Computed values

1. I6 Mn1 Rb2 [Fm3̄m], neutral I-on-Mn antisite defect (IMn), 36-atom supercell: LDA calculated HOMO-LUMO gap 0.000 eV
2. As1 H1 Sr1 [P2₁/m], (110) facet, thickness t = 6.3 Å: r2SCAN+D3(BJ)+SOC electron affinity (EA) 2.26 eV
3. K4NiPdTe4 [C2/m]: LDA (remark: doubtful: it includes the strain energy of another functional's geometry) heat of formation -0.72 eV per atom
4. Br7 Cl1 Li4 Mn2 [Imm2], dopants far apart: HSEsol calculated width of the largest electronic gap close to EF 4.332 eV, calculated HOMO-LUMO gap 4.332 eV, net magnetic moment of the simulation cell (spin only) 20 μB, maximum site-projected spin moment 4.646 μB
5. Ta6 V7 [R3̄m], (101̄1) facet, thickness t = 12.8 Å: PET-OMat-S (machine-learned potential) specific surface energy 2.55 J/m²
6. O6 W1 Y2 [P4₂/mnm], substitutional Mo impurity at the W site (MoW), substitution level 1/4: r2SCAN a-axis length 4.960 Å, cell parameter along the c axis 9.918 Å, average bond length at the dopant site (6 nearest neighbors) 1.928 Å, ΔV/V (per-atom volumes) -0.128 %
7. Zr6FeSb2 [P31m], Hf substituting for Zr (14-fold site), 1 in 18: HSE06 density of electronic states g(E) within roughly 0.4 eV on either side of the Fermi level 0.668 states/eV per atom
8. In1 Na2 O4 Rh1 [P2/m], substitutional Ca impurity at the Na site (CaNa) (site 1 of 2), substitution level 1/8: N12 net magnetic moment of the simulation cell (spin only) 1 μB, maximum site-projected spin moment 0.729 μB
9. Hg2 Mg1 S3 [Cmc2₁]: HSE06 calculated energy band gap 1.71 eV
10. Au1 K1 Rb1 Sb1 [P2₁/m], substitutional Ca impurity at the Rb site (CaRb), substitution level 1/8: LDA (remark: doubtful) net magnetic moment of the simulation cell (spin only) 0.001 μB, maximum site-projected spin moment 0.000 μB
11. Ca2 Ga6 Zn1 [C2/m], (110) facet, thickness t = 10.1 Å: WC (remark: doubtful: the cells may differ in a second way, such as a distortion that only some of them made, so their differences needn't come from the stated change) vacuum work function 2.92 eV
12. Bi1 Cu1 S3 Sr1 [Cmcm]: r2SCAN heat of formation -1.06 eV per atom
13. As1 Cu1 In2 S2 [I4̄m2], (100) facet, thickness t = 8.1 Å: r2SCAN specific surface energy 0.51 J/m²
14. BaCoTe2O8 [C2/m], (100) surface, 4.2 Å film: r2SCAN average nearest-neighbor distance 1.909 Å, film thickness (nucleus to nucleus) 3.299 Å, shortest interatomic distance d_min 1.650 Å
15. ScZrTi2P2 [I4mm], neutral Ti interstitial, 30-atom cell, from the pure elements: r2SCAN energy of formation 5.59 eV
16. MoWVSnS8 [Cm]: MACE-MPA-0 (machine-learned potential) (remark: doubtful: it includes the strain energy of another functional's geometry) heat of formation -0.56 eV per atom
17. Al8 Sc1 V4 [I4/mmm], substitutional Ga impurity at the Al site (Ga_{Al}) (10-fold site), substitution level 1/16: PBEsol (remark: doubtful: it relaxed to a cell whose proportions differ from the given one's by over 8%) density of electronic states g(E) within roughly 0.4 eV on either side of the Fermi level 0.706 states/eV per atom
18. Cu2 Ni1 [P3̄m1], (0001) facet, thickness t = 12.2 Å: r2SCAN+rVV10 density of electronic states g(E) within roughly 0.2 eV on either side of the Fermi level 0.568 states/eV per atom
19. Hf5 S7 Se3 [Cm], 2D form, 2 layers thick: HSE06+D3(BJ) calculated minimum direct band gap 1.753 eV, hole conductivity effective mass (directional harmonic mean) 0.251 m₀
20. Cu2 Sc1 Si1 [Cmcm], (001) facet, thickness t = 12.6 Å: r2SCAN+D3(BJ)-ATM vacuum work function 3.98 eV
21. Cu1 Ni2 Ru1 [P4/mmm], (110) facet, thickness t = 5.4 Å: PBEsol vacuum work function 4.95 eV
22. I3 Y1, neutral Y monovacancy (VY) in a sheet, 32-atom supercell: HISS (remark: doubtful) ionization potential 6.75 eV
23. Fr1 Lu1 S2 [P6₃/mmc], (112̄0) facet, thickness t = 7.9 Å: PET-MAD-S 1.6 (machine-learned potential) specific surface energy 0.45 J/m²
24. Ga3 Pd1 Sr2 [P6̄m2], (112̄0) facet, thickness t = 6.5 Å: PET-MAD-S 1.6 (machine-learned potential) specific surface energy 0.99 J/m²
25. Ge1 Si4 [I4₁/amd], (001) facet, 20.5 Å layer with hydrogen surface passivation: HSE06 calculated energy band gap 1.34 eV; vs experimental value: Si0.8Ge0.2 (alloy, amorphous): optical gap = 1.62 eV (film, hydrogenated (a-Si1-xGex:H), glow discharge)
26. Ag4 Cu1, (001)-oriented slab, t_film ≈ 11 Å, surface ∥ parent {103}_tet, Zn replacing the outermost Ag: PBEsol average nearest-neighbor distance 2.603 Å, thickness between the outermost atoms 9.483 Å, substituent–host nearest-neighbor distance in the film 2.643 Å
27. Cu1 In1 O3 S1 Sr2 [P4/nmm], substitutional K impurity at the Sr site (KSr) (4-fold site), substitution level 1/8: HSE06 calculated width of the largest electronic gap close to EF 2.163 eV, calculated HOMO-LUMO gap 0.000 eV; vs experimental value: undoped Cu1 In1 O3 S1 Sr2 (P4/nmm): band gap = 2.29 eV (powder, diffuse reflectance)
28. ZrTa8Nb2 [C2/m], (001) surface, 21.4 Å film: PBEsol specific surface energy 2.77 J/m²
29. Ge2 Hf1 O8 Sn1 [Imm2]: HSE06 calculated width of the largest electronic gap close to EF 3.474 eV, calculated HOMO-LUMO gap 3.474 eV
30. Ge6 Mo1 Ti2 [C222]: r2SCAN+rVV10 (remark: doubtful: it includes the strain energy of another functional's geometry) heat of formation -0.33 eV per atom
31. Al2 Cu3 Y2 [C2/m]: r2SCAN volumetric mass density 5.510 g cm⁻³, average nearest-neighbor distance 2.605 Å, a-axis length 10.59 Å, unit cell dimension b 4.108 Å, cell parameter along the c axis 6.510 Å, β (conventional cell) 116.0 degrees
32. In3GaAs4 [R3m], neutral F interstitial, 48-atom cell, from the pure elements: HSE06 (remark: doubtful: it includes the strain energy of another functional's geometry) energy of formation -1.85 eV